At the SCAN level, Ag2Au in I4/mmm (+3% biaxial strain in the (001) plane) shows a volume of 17.1 Å³ per atom.
According to BEEF-vdW, hexagonal Zn3PtSc3Si2 in P-62m has a volume of 17.2 Å³ per atom.
At the MS-B86bl level, InGa2AlSb4 in Amm2 shows a volume of 30.9 Å³ per atom.
According to DFT-r2SCAN, trigonal Al2Mo3Ta3C4 in P-3m1 has a volume of 12.8 Å³ per atom.
At the rMS-RPBEl level, cubic spinel germanium nitride (uniaxial strain ∥ [001]: -1%) shows a volume of 10.0 Å³ per atom.
At the vdW-DF2 level, tetragonal ZnNbTi2 in I4/mmm shows a volume of 17.4 Å³ per atom.
According to DFT-HSE06, orthorhombic Ni5Ta in Cmmm has a volume of 11.5 Å³ per atom.
According to DFT-HSE06, cubic GaCoRuHf in F-43m has a volume of 14.2 Å³ per atom.
At the DFT-PBEsol level, rhombohedral Ge3Pb6C in R3m shows a volume of 30.7 Å³ per atom.
At the DFT-PBEsol level, cubic RuCs2Br6 in Fm-3m shows a volume of 32.4 Å³ per atom.
In the lab, CaB2SnO6 (R-3) shows a volume of 10.96 Å³/atom (diffraction). At the MACE-MPA-0 (machine-learned potential) level, rhombohedral CaB2SnO6 in R-3c shows a volume of 11.5 Å³ per atom.
At the SevenNet-l3i5 (machine-learned potential) level, tetragonal Zr2CN in P4mm shows a volume of 12.8 Å³ per atom.
According to DFT (LDA), Ba2HgAuAs2 in P-6m2 has a volume of 27.2 Å³ per atom.
Experiment gives unstrained P (Cmce) a volume of 19.03 Å³/atom (293 K, diffraction). At the rev-vdW-DF2 level, P in Amm2 (-1% biaxial strain in the (001) plane) shows a volume of 20.6 Å³ per atom.
In experiments on unstrained ZnSe (F-43m), the volume is 22.76 Å³/atom (diffraction). At the DFT-PBEsol level, zinc-blende ZnSe (uniaxial strain ∥ [111]: -1.5%) shows a volume of 22.2 Å³ per atom.
According to DFT (LDA), PdNi2Sn in P4/mmm has a volume of 13.2 Å³ per atom.
At the PBEsol+D3 level, tetragonal Al2GaP2Sb in I-4m2 (P = 4 GPa) shows a volume of 21.8 Å³ per atom.
According to DFT-r2SCAN, monoclinic AlIn3P3As in Cm has a volume of 24.9 Å³ per atom.
When TaIr3 (Pm-3m) is measured, the volume is 14.70 Å³/atom (diffraction). At the DFT-r2SCAN level, L12 TaIr3 in Pm-3m shows a volume of 14.8 Å³ per atom.
According to r2SCAN+D3(BJ), rhombohedral BSe (boron monoselenide) in R-3m (ε_biax = +1.6% in the (0001) plane) has a volume of 16.6 Å³ per atom.
According to PBE0, monoclinic AlAuS2 in C2 has a volume of 23.0 Å³ per atom.
According to DFT-PBEsol, SrCaYAgSe4 in P2/m (-0.8% biaxial strain in the (001) plane) has a volume of 25.1 Å³ per atom.
At the MACE-MPA-0 (machine-learned potential) level, tetragonal MnRhCaSi2 in I-4m2 shows a volume of 16.8 Å³ per atom.
At the SOGGA11 level, tetragonal RuSrBa2O6 in I4/m (remark: not the ground state) shows a volume of 16.2 Å³ per atom.
At the vdW-DF-cx level, tetragonal Lu2YMgO in P4/mmm shows a volume of 20.8 Å³ per atom.
At the MACE-MPA-0 (machine-learned potential) level, trigonal MoNaCsCl6 in P312 (ε_biax = -1.2% in the (0001) plane) shows a volume of 35.4 Å³ per atom.
In experiments on unstrained PtV (P4/mmm), the volume is 14.08 Å³/atom (diffraction). According to DFT-HSE06, L10 PtV (uniaxial strain ∥ [001]: -1%) has a volume of 13.8 Å³ per atom.
According to DFT (LDA), In5GaS8 in I-4 (at 4 GPa) has a volume of 19.5 Å³ per atom.
At the PET-OMAD-S (machine-learned potential) level, TlAlNP in Pmc21 shows a volume of 18.0 Å³ per atom.
At the DFT-HSE06 level, CuAlTe2 in I-42d (-2.4% biaxial strain in the (001) plane) shows a volume of 27.0 Å³ per atom.
At the PET-OMAD-S (machine-learned potential) level, monoclinic Ga2Te3 (gallium(III) telluride) in Cc shows a volume of 30.5 Å³ per atom.
According to HSE03, rhombohedral AlScBiLaO6 in R3 has a volume of 12.1 Å³ per atom.